Computed values

Ir1 O6 Ru2, (0001) slab, parent-cubic {111} orientation, thickness of about 8 Å, with replacement of the outermost oxygen by selenium / rVV10 / workfunction: 5.24 eV
Bi3 Nb4 Sb1 Si4 (space group No. 107) / PET-OMat-S (machine-learned potential) / VRH shear modulus G: 76.97 GPa / Hill Young's modulus EH: 188.2 GPa / maximum zone-centre vibrational frequency of the computational cell: 352.4 1/cm / mixing energy relative to NbSiSb and NbSiBi in the P4/nmm structure: 6.903 meV/atom / VRH Poisson's ratio: 0.223 / longitudinal sound speed in the polycrystalline material: 4.980 km/s
Hf2 Se4 Ta1 Te2 (space group No. 12) / rVV10 / DOS within ~0.2 eV of EF: 0.404 states/eV per atom / VRH shear modulus G: 20.13 GPa / Hill Young's modulus EH: 49.62 GPa / VRH Poisson's ratio: 0.233
tetragonal zircon BiVO4 (space group I41/amd), Ti substituting for V, 1 in 6 / GGA-PBEsol / substitutional energy: 0.75 eV
ordered In0.2Ga0.8P0.2Sb0.8(11-20) slab (space group No. 160), 8.6-Å-thick slab / r²SCAN / γ_surf: 0.45 J m-2
C1 N2 Nb1 W2 (space group No. 38) / WC (remark: doubtful: it includes the strain energy of another functional's geometry) / formation energy: -0.69 eV per atom
F3 Tl1 (space group No. 62) / r²SCAN / unit-cell parameter a: 5.942 Å / b-axis length: 7.008 Å / cell length c: 4.803 Å / volumetric mass density: 8.681 g cm⁻³ / avg. NN distance rNN: 2.194 Å / min. internuclear distance: 2.152 Å; vs experimental value: a = 5.825, b = 7.024, c = 4.851 Å (diffraction, on the paper's own axes), density = 8.65 g/cm³ (orthorhombic)
ordered Sn6Ge0.5Si0.5O8 (space group No. 156), neutral missing Sn atom (site 3 of 4), 30-atom simulation cell, with respect to the elemental phases / HSE (remark: doubtful: it includes the strain energy of another functional's geometry) / formation energy: 3.73 eV
F2 Mn2 O1 Se2 Sr2 (space group No. 139) / GGA-PBEsol / max. atomic spin moment ms: 3.805 μB
ordered Pb2CdS1.5Se1.5(010) slab (space group No. 12), 6.2-Å-thick slab / HSE (remark: doubtful: it includes the strain energy of another functional's geometry) / γ_surf: 0.51 J m-2
CdCl2-type CdBr2, nanosheet, 3L / HSE06@PBE / CBM depth below vacuum: 3.89 eV
As3 Si1 Ti2 (space group No. 115), neutral interstitial O, 24-atom simulation cell / r2SCAN-L / DOS within ~0.4 eV of EF: 0.343 states/eV per atom
Bi1 Cu6 O8 (space group No. 225), neutral missing O atom, 30-atom simulation cell / HSE / DOS within ~0.4 eV of EF: 0.369 states/eV per atom
B2 Ba1 Rh2 (space group No. 139), neutral missing Ba atom, 25-atom simulation cell / r²SCAN / DOS within ~0.4 eV of EF: 0.287 states/eV per atom
Hf3 S5 Se1 (space group No. 8) / r2SCAN+D3(BJ) / V/N: 22.7 Å^3/atom
L21 Zr2TiAl, Ta dopant on a Zr site, 1 of 16 replaced / r²SCAN (remark: doubtful) / total magnetic moment per cell: 19.7 μB